Computed values

Formula; Symmetry; Case; Method; Remark; Result; experiment
triclinic Li2NiW2O8; P-1; (010) plane strained biaxially by -0.5%; GGA-PBEsol; -; "highest spin magnetic moment among all atomic sites 1.517 μB; ΔE vs. the undeformed cell 0.550 meV/atom; average of the two in-plane principal stresses (tension taken as positive) -1.217 GPa"; Li2NiW2O8 (P-1): ordered moment = 1.8 μB (for Ni, at 1.5 K, by neutron diffraction, on a powder)
NbMo7N8; P3m1; -; GGA-PBE; -; average DOS within approximately ±0.4 eV of the Fermi level 0.444 states/eV per atom; -
rhombohedral LiSbTi2S6; R3; -; r²SCAN; doubtful: the k-points may have missed a band edge, or a crossing of bands; CBM effective mass 1.12 m_e; -
monoclinic GeSi2N4; Cc; (001) plane strained biaxially by -1.5%; PET-OMat-S (machine-learned potential); -; "ΔE vs. the undeformed cell 7.213 meV/atom; average of the two in-plane principal stresses (tension taken as positive) -7.642 GPa"; -
tetragonal NaCuF2; P4/mmm; -; PBE+D3(BJ); -; average electron speed at the Fermi level 1.835 10⁵ m/s; -
triclinic VAsO5; P-1; (001) plane strained biaxially by +2%; LDA; doubtful; CBM effective mass 4.91 m_e; -
HgBeS2; P3m1; -; LDA; -; formation energy from the elements -0.7 eV/atom; -
rhombohedral InGaPSb; R3m; -; GGA-PBEsol; -; formation energy from the elements -0.2 eV/atom; -
In2AlN2Sb; Pm; -; GGA-PBEsol; -; formation energy from the elements -0.1 eV/atom; -
hexagonal MgAg2; P6_3/mmc; -; PET-OMat-S (machine-learned potential); -; volume per atom 20 Å^3/atom; -
KCu3O2; R-3m; -; GGA-PBE; doubtful: it includes the strain energy of another functional's geometry; formation energy from the elements -0.6 eV/atom; -
delta-MoN; P63mc; -; PBE+D3(BJ); -; formation energy from the elements -0.5 eV/atom; MoN (phase not stated): formation enthalpy = -17 kcal/mol
orthorhombic LiC; Immm; -; LDA; -; calculated smallest direct gap 3.342 eV; -
orthorhombic GeTiCSn; Pmm2; (001) plane strained biaxially by +1%; LDA; -; average DOS within approximately ±0.2 eV of the Fermi level 0.658 states/eV per atom; -
tetragonal WO3; P4/nmm; -; r²SCAN; -; bulk modulus B0 165 GPa; WO3 (P21/c): bulk modulus = 27 GPa
monoclinic Hg2SSe; Cm; -; GGA-PBEsol; -; formation energy from the elements -0.2 eV/atom; -